DFT results

Calculations on tetragonal Ga2AlN3 [I-4m2] with DFT (LDA) yield a calculated smallest direct gap of 2.622 eV. In the lab, Ga2AlN3 (alloy, P63mc) shows a band gap of 4.09 eV (film, photoluminescence peak).

With hybrid DFT (HSE06), we obtain for AuLiCuPSe4 [I-4] (+1.5% uniaxial strain along [001], other dimensions held) a calculated smallest direct gap of 1.467 eV, an energy relative to the unstrained cell of 0.914 meV/atom and a uniaxial stress, positive in tension of 0.871 GPa.

Calculations on monoclinic Ba2LaSbO6 [C2/m] with hybrid DFT (HSE06) yield a calculated smallest direct gap of 5.827 eV.

With DD-RSH-CAM, we obtain for monoclinic Ga2SSe2 [Cm] a calculated smallest direct gap of 2.075 eV.

With hybrid DFT (HSE06), we obtain for Mg2ZnS3 [P-3m1] a calculated smallest direct gap of 3.299 eV.

With hybrid DFT (HSE06), we obtain for rhombohedral ordered Ba0.5Ca0.5Te [R3m] a calculated smallest direct gap of 2.836 eV.

With TASK, we obtain for BaCaAg2AsP [C2/m] a calculated smallest direct gap of 0.763 eV.

Calculations on tetragonal KTaAs2 [I-42d] with DFT-PBEsol yield a calculated smallest direct gap of 0.740 eV.

Calculations on rhombohedral Zn2GaAl3O8 [R-3m] with TM yield a calculated smallest direct gap of 3.673 eV.

Calculations on α-PbO2-type SnO2 [Pbcn] (+1.8% shear strain between [010] and [100]) with DFT-PBEsol yield a calculated smallest direct gap of 1.260 eV. Experiment gives SnO2 (Pbcn) a band gap of 3.74 eV (film, optical transmission).

With HISS, we obtain for trigonal HfRuI6 [P-31m] (ε_biax = +0.75% in the (0001) plane) a calculated smallest direct gap of 3.300 eV.

With PBE0, we obtain for tetragonal BaAgPO4 [I-4] a calculated smallest direct gap of 5.231 eV.